Relaxed structures from a DFT study of interstitial Cu in GeO2 (P3121)

They can include metastable forms and reference structures, such as a clean host or a free molecule. Learned potentials proposed many of the starting structures, and made any amorphous part.

A periodic cell (CuGe24O48, charge +3), relaxed in DD-RSH-CAM with forces of up to 0.27 eV/Å left:
73
Lattice="-4.9875 -8.6387 0 -9.9751 0 0 0 0 -11.3487" pbc="T T T"
Ge -8.554 -6.307 -11.335
O -6.74 -0.445 -10.769
O -4.208 -4.966 -10.743
O -8.992 -4.776 -10.685
Cu -12.423 -4.247 -10.707
O -1.666 -0.469 -10.746
O -11.021 -3.157 -10.104
O -6.223 -3.056 -10.087
O -13.848 -7.535 -10.043
O -8.696 -7.402 -10.018
Ge -5.398 -4.415 -9.575
Ge -7.672 -8.632 -9.446
Ge -7.74 -0.06 -9.427
Ge -9.924 -4.335 -9.335
O -11.185 -5.467 -8.959
O -8.667 -1.386 -8.879
O -3.644 -1.334 -8.893
O -6.285 -5.591 -8.804
O -4.13 -3.68 -8.393
O -6.735 -8.204 -8.08
O -11.806 -8.084 -8.129
O -9.121 -3.868 -7.933
Ge -11.164 -6.594 -7.595
Ge -6.163 -6.714 -7.46
Ge -8.531 -2.324 -7.442
Ge -3.502 -2.164 -7.412
O -9.546 -6.822 -7.087
O -4.515 -6.786 -7.036
O -1.934 -2.594 -6.963
O -6.905 -2.504 -6.951
O -12.038 -5.921 -6.286
O -7.067 -6.117 -6.15
O -9.436 -1.678 -6.146
O -4.46 -1.736 -6.109
Ge -8.702 -6.319 -5.664
Ge -3.631 -6.227 -5.659
Ge -11.031 -1.947 -5.591
Ge -6.092 -1.906 -5.559
O -1.779 -0.457 -5.162
O -9.274 -4.817 -5.083
O -4.276 -4.724 -5.133
O -6.632 -0.368 -5.051
O -8.842 -7.46 -4.38
O -13.676 -7.311 -4.341
O -11.165 -2.994 -4.247
O -6.196 -2.982 -4.235
Ge -12.678 -8.576 -3.765
Ge -5.229 -4.315 -3.759
Ge -2.785 -0.04 -3.831
Ge -10.209 -4.325 -3.741
O -6.267 -5.594 -3.275
O -8.674 -1.268 -3.312
O -3.645 -1.405 -3.243
O -11.28 -5.527 -3.144
O -6.856 -8.205 -2.456
O -9.233 -3.859 -2.401
O -4.27 -3.928 -2.367
O -11.81 -8.121 -2.338
Ge -6.2 -6.705 -1.986
Ge -8.573 -2.341 -1.986
Ge -3.663 -2.406 -1.873
Ge -11.15 -6.626 -1.846
O -4.574 -7.014 -1.489
O -6.989 -2.561 -1.384
O -9.553 -6.807 -1.28
O -2.175 -2.807 -0.998
O -9.472 -1.656 -0.666
O -6.94 -6.124 -0.537
O -12.133 -6.04 -0.482
O -4.516 -1.737 -0.535
Ge -13.744 -6.583 -0.086
Ge -6.147 -1.911 -0.055
Ge -11.003 -1.901 -0.025
